Computed values

We ran GGA-PBEsol on Ti3CoBi in P21/m (remark: without LO-TO splitting) and found that its top optical phonon is 329 cm-1.
When ordered TiS0.8Se1.2 in C2/m (ordered, space group C2/m, 23% unlike pairs) is calculated with r²SCAN+D3(BJ), the theoretical band gap is 0.00 eV.
When CoCu6 in Fmmm is calculated with EAM (force field) (remark: doubtful: it relaxed to a cell whose proportions differ from the given one's by over 8%), the volume is 12.2 Å³/atom.
When TaCo2Ni in I-4m2 is calculated with HISS, the theoretical band gap is 0.00 eV.
We ran mBEEF on MoS2 (molybdenum disulfide) in Pa-3 (at 2 GPa) and found that its net moment is 0.67 μB/atom.
We ran HISS on Mn4NiC2As in P-6m2 (+1.6% (11-20) biaxial strain) and found that its theoretical band gap is 0.00 eV.
When ordered CdSe0.5Te0.5 in Cm (constrained to the Sn2SeTe lattice) is calculated with HSE, the theoretical band gap is 1.43 eV.
We ran GGA-PBEsol on HfPdCu in I4mm (-1% biaxial strain in the (110) plane) and found that its volume is 15.4 Å³/atom.
In experiments on KTaO3 (perovskite, Pm-3m), the band gap is 3.6 eV. When KTaO3 (potassium tantalate) in Cmmm is calculated with DD-r²SCANH, the theoretical band gap is 4.31 eV.
When CaTiPb2O6 in F-43m (constrained to the CaZrPb2O6 lattice) is calculated with HSE, the onset of strong absorption (10 per μm) is 3.834 eV, the reflectance at 589 nm is 16.45 %, the refractive index at 589 nm is 2.364, the extinction coefficient at 589 nm is 0.000, the refractive index at 193 nm is 2.028 and the extinction coefficient at 193 nm is 1.463.
We ran HSE on ScAuIn in P-62m and found that its density of states within about 0.2 eV of the Fermi level is 0.189 states/eV per atom.
We ran SevenNet-l3i5 (machine-learned potential) on IrPt2PdSi4 in Pm and found that its volume is 15.2 Å³/atom.
We ran TPSS on Mg6MnAs2 in P-62m (-0.75% strain applied along the [0001] axis) and found that its volume is 20.1 Å³/atom.
When stannite-type Cu2ZnSiTe4 (+1.5% (110) biaxial strain) is calculated with PET-OMat-S (machine-learned potential), the energy relative to the unstrained cell is 3.839 meV/atom and the mean in-plane stress, positive in tension is 1.448 GPa.
When Li3In in I4/mmm (on the lattice of Pd3In) is calculated with r²SCAN, the mean distance to the nearest neighbour is 2.791 Å and the mean distance from the Li site to its 12 nearest neighbours is 2.832 Å.
When Cr6FeCoB4 in Amm2 is calculated with PET-OMat-S (machine-learned potential), the volume is 9.2 Å³/atom.
We ran BEEF-vdW on Be4FeSi in F-43m and found that its bulk modulus is 175 GPa.
We ran GGA-PBEsol on Ni2CoSi in F-43m and found that its volume is 10.3 Å³/atom.
When Hf4AuCu2Ga in R-3m is calculated with HSE, the elastic constant C33 is 216.7 GPa, the elastic constant C44 is 36.99 GPa, the Poisson's ratio (Hill average) is 0.364, the longitudinal speed of sound in a polycrystal is 3.865 km/s, the transverse speed of sound in a polycrystal is 1.789 km/s and the elastic Debye temperature is 228.8 K.
When ZrFe2In in P4/mmm is calculated with MS0, the net moment is 0.93 μB/atom.
We ran LDA on C4Cl4S3 in P-1 (at 2 GPa) and found that its hole mass (harmonic mean over directions) is 2.780 m_e.
When Pb4Sn3S7 in Imm2 (-3% strain applied along the [100] axis) is calculated with HSE12, the volume is 25.3 Å³/atom.
When ZrTaSTe3 in P3m1 is calculated with rVV10, the volume is 27.4 Å³/atom.
Experimentally, FeAsO4 (P21/c) has an ordered moment of 4.01 μB (for Fe, 4.2 K, time-of-flight neutron powder diffraction). When FeAsO4 (ferric arsenate) in C2 is calculated with LC-ωPBE, the largest spin moment on one atom is 4.186 μB.
We ran rVV10 on C5H7N3O3 in P21/c (at 2 GPa) and found that its lowest optical phonon at the zone centre (negative if imaginary) is 38.86 cm⁻¹.
When TlGaSSe in P63mc (+3.6% strain applied along the [11-20] axis) is calculated with rev-vdW-DF2, the volume is 26.6 Å³/atom.
Measurements on C4H12I4N2 (P-1) at ambient pressure find a volume of 14.31 Å³/atom (85 K, diffraction). We ran rVV10 on C4H12I4N2 in P-1 (at 3 GPa) and found that its volume is 12.5 Å³/atom.
We ran PBEsol+SOC on Ce2CN2O2 in P-3m1 (constrained to the Yb2CN2O2 lattice) and found that its theoretical band gap is 0.00 eV.
We ran MACE-MPA-0 (machine-learned potential) on CuAlSnSe4 in Imma and found that its volume is 22.7 Å³/atom.
When Ga5AlP2As4 in Pmm2 is calculated with GFN1-xTB (tight binding), the lowest optical phonon at the zone centre (negative if imaginary) is 47.95 cm⁻¹.
We ran MACE-MPA-0 (machine-learned potential) on IrNiCu3Al5 in P4mm and found that its bulk modulus is 155 GPa.
As measured, La2Si2O7 (P-1) has a volume of 13.17 Å³/atom (diffraction). We ran MACE-MPA-0 (machine-learned potential) on La2Si2O7 (lanthanum disilicate) in C2/m and found that its volume is 15.0 Å³/atom.